Calculated properties

* rhombohedral FeNi2O24P6Ti3 in R3, #146: r2SCAN+U (remark: the magnetic order is undecided) magnetization M 0.0 μB/atom
* orthorhombic Pd2Zr in Immm, #71, (001)-oriented surface: r2SCAN+rVV10 E_surf 2.0 J m⁻²
* Zn2Te3O8 in C2/c: DD-r2SCANH with spin-orbit coupling theoretical bandgap energy 5.7 eV; vs expt.: band gap = 3.75 eV (single crystal, optical absorption)
* wolframite-type MnMoO4: DFT-r2SCAN maximum local magnetic moment 3.96 μB, spontaneous magnetization 0.00 T, magnetic energy difference ΔE = E_other − EFM (lowest-energy other order) -35 meV per magnetic atom
* tetragonal CoGeLa in P4/nmm, #129: DFT-r2SCAN solar absorption efficiency of a flat surface 51 %, visible light transmission (VLT) at 200 nm film thickness 0.00 %, plasmonic figure of merit −ε′/ε″ at 555 nm 0.00, spectral reflectance at 555 nm 42 %
* cubic NaO6SbSrZr in F-43m, #216: r2SCAN+rVV10 ΔHf -2.7 eV/atom
* tetragonal AlBaFGe in P4/nmm, #129: r2SCAN+rVV10 magnetization M 0.0 μB/atom
* tetragonal Co2ZnZr2 in P4/mbm, #127: r2SCAN+rVV10 volume 16 Å³ per atom
* Pd7Se2 in P21/c: DFT-r2SCAN ΔHf -0.2 eV/atom
* monoclinic RhSSn in P21/c, #14, (001)-oriented surface: r2SCAN+rVV10 E_surf 1.2 J m⁻²
* orthorhombic B4WY in Pbam, #55: strained cells' stresses (r2SCAN) longitudinal elastic constant cl (input to AMSET) 503 GPa
* TiAlGe in I41/amd: DFT-r2SCAN elastic shear modulus 85 GPa, modulus of elasticity 205 GPa
* tetragonal GaLiSe2 in I-42d, #122: DFT-HSE06 theoretical direct gap Eg^dir 3.23 eV; vs expt.: band gap = 3.4 eV (powder, optical band gap)
* langasite-type Ga3O14Si2Sr3Ta: DFT-r2SCAN r2SCAN-calculated ε_inf 3.23
* M-type LuTaO4 in C2/c: DFT-r2SCAN volume 12 Å³ per atom; vs expt.: LuTaO4 (P2/c): volume = 11.92 Å³/atom (diffraction)
* orthorhombic IrNiO4 in Cmmm, #65: DFT-r2SCAN maximum local magnetic moment 1.47 μB, spontaneous magnetization 0.00 T, absolute spin polarisation at the Fermi level 0.00 %, magnetic energy difference ΔE = E_other − EFM (lowest-energy other order) -16 meV per magnetic atom
* Ta2N in P-31m: r2SCAN+rVV10, from the Fermi surface ⟨ωp⟩ 4.01 eV
* Bi3InS6 in R3m: HSE06+D3 volume 24 Å³ per atom
* orthorhombic Au4Ba3Ge4 in Immm, #71: DFT-r2SCAN ΔHf -0.6 eV/atom
* hexagonal ClCo2La2 in P-6m2, #187: DFT-r2SCAN (remark: the magnetic order is undecided) magnetization M 0.5 μB/atom
* HgZnTe2 in I-42d: phonons at Γ and the response to a field (r2SCAN+rVV10) static dielectric constant used in AMSET 15.7, effective PO phonon energy ħω_PO 14 meV
* SrZn2Sb2 in P-3m1, gap: HSE06, wavelength: 365, period: 100, width: 30, height: 150: Meep, on PBEsol wire-grid extinction ratio (ER) at λ = 365 nm 37.5 dB, transmission of the wire grid at 365 nm 65 %
* defect chalcopyrite Al2HgS4: at 0 K, r2SCAN maximum clamped Pockels coefficient r^S 5.28 pm/V, highest ratio of constant-strain n³r to relative permittivity along the field 6.49 pm/V, maximum clamped electro-optic figure of merit n³r 63.7 pm/V
* trigonal Ba3Rh in P-31m, #162: r2SCAN+rVV10 ΔHf -0.2 eV/atom